Computed values

[PET-MAD-S 1.6 (machine-learned potential)] Cd1 Pb1 S1 Te1 (Cm): V/N = 27.2 Å3/atom
[revTPSS] Mn1 Ta2 Ti1 (P4/mmm): V/N = 15.5 Å3/atom
[GGA-PBEsol] B3 P2 Sb1 (P3m1), biaxially strained by +1.5% in the (0001) plane: V/N = 13.9 Å3/atom
[DFT-LDA] Be1 Hg1 Te3 Zn1 (Imm2): V/N = 27.2 Å3/atom
[SevenNet-0 (machine-learned potential)] Pd1 Ru1 V6 (Pm-3): V/N = 13.8 Å3/atom
[SOGGA] B2 N1 P1 (R3m), biaxially strained by +0.75% in the (0001) plane: V/N = 8.7 Å3/atom
[HSE] Al3 As1 Ga1 N3 (P3m1), biaxially strained by -0.8% in the (0001) plane: V/N = 13.0 Å3/atom
[PET-OMat-S (machine-learned potential)] As1 Na1 Te2 (R-3m): V/N = 29.3 Å3/atom
[HISS] Ag2 Cd1 Ge1 Se2 Te2 (C2): V/N = 29.0 Å3/atom
[rev-vdW-DF2] Pt2 Rh1 Zn1 (Cmmm): V/N = 14.6 Å3/atom
[N12] Cd1 S5 Se3 Zn7 (P3m1): V/N = 21.1 Å3/atom
[r2SCAN+D3(BJ)] scheelite-type ScVO₄ (I4₁/a), biaxially strained by +1.5% in the (001) plane: V/N = 10.5 Å3/atom [experiment: unstrained ScVO4 (I41/amd): volume = 11.72 Å³/atom (diffraction)]
[DFT-LDA] In1 Pd2 Sr1 (P6₃/mmc): V/N = 21.7 Å3/atom
[BEEF-vdW] C2 Si1 Ti1 (Pmn2₁): V/N = 11.8 Å3/atom
[HSE] Pd5 Si4 Ti1 (P4/mmm): V/N = 14.3 Å3/atom
[SevenNet-l3i5 (machine-learned potential)] Al3 Bi3 Cs1 H3 K2 (R3): V/N = 28.8 Å3/atom